Calculated properties

DFT-PBEsol predicts that neutral O in an interstitial position (O_i) in Al2InN3 (No. 156) (36-atom cell, from the pure elements) has an E_f of 0.28 eV.
optB86b-vdW gives the (101) surface of CdIn2Se4 (I-42m) (15.9 Å film) an E_vac − E_CBM of 5.09 eV.
DFT-PBEsol gives neutral H in an interstitial position (H_i) in TiKO3 (No. 25) (30-atom cell, from the pure elements) an E_f of -2.35 eV.
DFT (LDA) gives HfSnGeSiO8 (No. 3) (remark: doubtful) a directionally averaged hole effective mass (harmonic mean) of 2.083 m_0.
DFT-PBEsol predicts that Ga3Al3As4P2 (P1) has a directionally averaged hole effective mass (harmonic mean) of 0.202 m_0, a Hill shear modulus of 43.67 GPa, a modulus of elasticity (Hill average) of 109.9 GPa, a highest zone-center phonon frequency of the computed cell of 423.6 cm⁻¹, an enthalpy of mixing ΔH_mix from the Cm end members GaAlAs2 and GaAlP2 of 0.849 meV/atom and a Poisson's ratio from the Hill-averaged bulk and shear moduli of 0.258.
DFT-PBE gives the (1 0 0) facet of AlIn2P2Sb (No. 44) (10.5 Å film) an E_vac − E_CBM of 4.19 eV.
DFT-PBEsol gives a Bi substitutional on Ge (Bi_Ge) (site 1 of 6) in Ge6Si (No. 2) (1 in 24) a theoretical HOMO-LUMO gap of 0.000 eV.
DFT (LDA) gives the (11-20) facet of Ga3P2Sb (No. 156) (4.0 Å film) a theoretical minimum vertical band gap of 1.669 eV. When Ga3P2Sb (alloy, F-43m) is measured, the band gap is 1.65 eV (film).
PBE+rVV10L predicts that Ta4CP3 (No. 221) (remark: doubtful: it includes the strain energy of another functional's geometry) has an enthalpy of mixing ΔH_mix from the Fm-3m end members TaC and TaP of 237.0 meV/atom.
DFT-r2SCAN predicts that a neutral C vacancy defect (Vac_C) in ZrHf2CN2 (No. 164) (24-atom cell) has a mean outward NN displacement Δr around the defect of 0.054 Å and a maximum atomic displacement in the host lattice of 0.055 Å.
PET-OMAD-S (machine-learned potential) predicts that a neutral Si vacancy defect (Vac_Si) (site 1 of 3) in TaSi3C4 (No. 8) (24-atom cell, from the pure elements) has an E_f of 2.36 eV.
DFT-PBE gives the (11-20) facet of NbZrC2 (No. 166) (6.5 Å film) a density of states within about 0.2 eV of the Fermi energy of 0.447 states/eV per atom.
DFT-r2SCAN predicts that a Se substitutional on P (Se_P) in zinc blende aluminium phosphide (No. 216) (1 in 27) has a theoretical largest energy gap near the Fermi level of 1.932 eV and a theoretical HOMO-LUMO gap of 0.000 eV. Experiment gives undoped AlP (zincblende, F-43m) a band gap of 2.43 eV (300 K, indirect).
DFT-PBEsol predicts that the (1 0 1) facet of Ta2Be (No. 140) (5.7 Å film) has a surface energy γ of 3.12 J/m².
DFT-PBE gives ZnAlInO4 (No. 160) a theoretical minimum vertical band gap of 1.769 eV.
WC predicts that an Al substitutional on Si (Al_Si) in chalcopyrite magnesium silicon nitride (No. 122) (25% Al) has a total magnetic moment per cell of 1 μB and a maximum spin magnetic moment on a single atom of 0.076 μB.
PW91 gives Ni3Sn4 (C2/m) a density of states within about 0.2 eV of the Fermi energy of 0.443 states/eV per atom.
DFT-PBEsol predicts that a neutral Be-on-Se antisite in zinc-blende BeSe (F-43m) (54-atom cell) has a mean outward NN displacement Δr around the defect of 0.048 Å and a maximum atomic displacement in the host lattice of 0.048 Å.
PBE+D3 gives the (11-20) surface of InGaMgO4 (R3m) (5.0 Å film) an E_vac − E_CBM of 3.99 eV.
DFT-PBEsol predicts that Mg2SO (No. 123) has a highest zone-center phonon frequency of the computed cell of 483.2 cm⁻¹.
DFT-PBE gives a neutral Mo vacancy defect (Vac_Mo) (site 1 of 2) in Mo3W2 (No. 12) (25-atom cell) a density of states within about 0.4 eV of the Fermi energy of 0.569 states/eV per atom.
SCAN gives Mg3SbAs (No. 67) (remark: doubtful: the cell and its end members may not have kept one structure) an enthalpy of mixing ΔH_mix from the Pn-3m end members Mg3As2 and Mg3Sb2 of 7.929 meV/atom.
PBE0@PBE gives a neutral As-on-Si antisite (As_Si) in Cs2SiAs2 (No. 72) (30-atom cell) (remark: doubtful) a theoretical largest energy gap near the Fermi level of 1.021 eV.
PET-OMAD-S (machine-learned potential) gives GaSb (gallium(III) antimonide) a bulk modulus B0 of 48 GPa. When GaSb (F-43m) is measured, the bulk modulus is 56.1 GPa (4-coordinated).